Computed values

Formula & Symmetry & System & Functional & Remark & Result & measured \\
\hline
trigonal Pt$_3$Se$_4$Te$_2$ & P-3m1 & - & rev-vdW-DF2 & - & ΔH$_f$ -0.35 eV per atom & - \\
trigonal W$_4$S$_3$Se$_5$ & P3m1 & ordering with P3m1 symmetry, 10% of pairs unlike & GFN1-xTB (tight binding) & - & relative energy taking the P3m1 atomic ordering with 30% unlike-species pairs as zero -1.295 meV per atom & - \\
trigonal GaB$_5$N$_3$P$_3$ & P3m1 & - & r2SCAN+D3(BJ) & - & ρ 3.675 g/cm3; mean nearest-neighbor separation 1.738 Å; cell parameter a 2.778 Å; cell length c 17.49 Å; average Ga-site bond length (first coordination sphere) 2.071 Å & - \\
ZrSnS$_4$ & - & 2D form, keeping the TiSnS$_4$ lattice & GGA-PBEsol & - & calculated band gap E$_g$ 0.00 eV & - \\
tetragonal BaNi$_2$PAs & I4mm & (001)-plane biaxial strain: +1% & GGA-PBEsol & - & volume per atom 18.8 Å^3/atom & - \\
orthorhombic SnSeO$_4$ & Pnma & - & r2SCAN+rVV10 & - & electron effective mass 0.90 m_e & - \\
MnCoSi & Pnma & - & DFT-LDA & - & ρ 7.240 g/cm3; mean nearest-neighbor separation 2.269 Å; cell parameter a 5.495 Å; unit cell dimension b 3.550 Å; cell length c 6.676 Å; mean distance d$_{avg}$ of the 16 nearest atoms from the Mn site 2.698 Å & a = 5.869, b = 3.687, c = 6.854 Å (orthorhombic Pnma, 300 K, neutron powder diffraction, on the paper's own axes) \\
cubic HgMnF$_4$ & P-43m & - & revPBE & doubtful: the gap is so narrow that the bands may be inverted & electron effective mass 0.26 m_e & - \\
Pb6SeTe5 & P-3m1 & +2% uniaxial strain along [11-20], other dimensions held & r²SCAN & doubtful & hole eff. mass (directional harmonic avg.) 0.136 m_e & - \\
trigonal ZrSi$_3$C$_2$Ge$_2$ & P3m1 & - & PET-MAD-S 1.6 (machine-learned potential) & - & minimum optical phonon frequency ω$_{min}$ at the Γ point (imaginary modes negative) 43.70 cm⁻¹ & - \\
tetragonal WMoRuO$_9$ & P4mm & (110)-plane biaxial strain: +2% & GGA-PBE & doubtful & DOS within ~0.4 eV of E$_F$ 0.312 states/eV per atom & - \\
monoclinic TaTiSi$_2$ & P2$_1$/m & - & MACE-MPA-0 (machine-learned potential) & without LO-TO splitting & maximum zone-center phonon frequency (no LO-TO splitting) 433 cm⁻¹ & - \\